DFT results

Calculations on rhombohedral MoHfSiN [R3m] with WC yield a density of states within about 0.2 eV of the Fermi level of 0.742 states/eV per atom and a mean Fermi velocity of 3.106 10⁵ m/s.
With PET-OMat-S (machine-learned potential), we obtain for tetragonal Mn2HgPb [P4/mmm] (remark: not the ground state) a volume of 20.4 Å³ per atom.
Calculations on trigonal Sn2Pt2S7Se [P3m1] (-0.75% biaxial strain in the (0001) plane) with PBE+D3(BJ) yield a lattice constant a of 3.607 Å, a lattice constant c of 21.61 Å, a density of 6.348 g/cm³, a mean distance to the nearest neighbour of 2.492 Å, a shortest distance from Sn to its first shell of neighbours of 2.565 Å and a longest distance from Sn to its first shell of neighbours of 2.666 Å.
With GGA-PBE, we obtain for cubic WC (tungsten monocarbide) [Fm-3m] (-0.5% biaxial strain in the (110) plane) a lowest optical phonon at the zone centre (negative if imaginary) of 405.7 cm⁻¹.
With GGA-PBE, we obtain for cubic HfFe2 [Fd-3m] (spins ferromagnetic) a density of states within about 0.2 eV of the Fermi level of 0.806 states/eV per atom, a spin polarisation near the Fermi level of -2.60 % and a largest spin moment on one atom of 1.715 μB.
Calculations on monoclinic ordered Cd0.5Zn0.5O [Cm] (started as Cm (form 1)) with r²SCAN yield a volume of 14.0 Å³ per atom.
Calculations on ScTaO4 [Cmmm] (-3% biaxial strain in the (100) plane) with GGA-PBEsol yield a lowest optical phonon at the zone centre (negative if imaginary) of 84.52 cm⁻¹ and a mean electronic relative permittivity of 5.406.
With PBE+D3, we obtain for tetragonal NaAlS2 [I4_1/amd] (remark: doubtful; without LO-TO splitting) a highest zone-center phonon frequency of 477 cm⁻¹.
With SevenNet-0 (machine-learned potential), we obtain for In2GaAlS6 [P-6m2] (remark: without LO-TO splitting) a highest zone-center phonon frequency of 384 cm⁻¹.
With GGA-PBEsol, we obtain for WMo2N3 [P-3m1] (-3% uniaxial strain along [1-100]) a volume of 9.7 Å³ per atom.
With GGA-PBEsol, we obtain for monoclinic YScAlN3 [C2/m] (remark: doubtful: the gap is so narrow that the bands may be inverted) a hole mass (harmonic mean over directions) of 0.403 m_e.
With GGA-PBEsol, we obtain for tetragonal ordered Ga0.25Al0.75S [I-42m] a theoretical band gap of 0.00 eV.
Calculations on Ti2NbAl5 [Pmm2] with PET-OMat-S (machine-learned potential) yield a volume of 16.1 Å³ per atom.
Calculations on W3MoSe3Te5 [Pm] (+0.8% uniaxial strain along [010]) with r2SCAN+D3(BJ) yield a theoretical band gap of 0.00 eV.
With GGA-PBEsol, we obtain for B1 indium mononitride (-2.25% biaxial strain in the (001) plane) (remark: without LO-TO splitting) a highest zone-center phonon frequency of 358 cm⁻¹. As measured, InN (F-43m) has a highest zone-centre phonon of 457 cm⁻¹ (film, Raman scattering).
With DFT-LDA, we obtain for orthorhombic Pt3Ni3Al2 [Pmmm] a density of states within about 0.2 eV of the Fermi level of 0.907 states/eV per atom, a spin polarisation near the Fermi level of -22.39 % and a largest spin moment on one atom of 0.289 μB.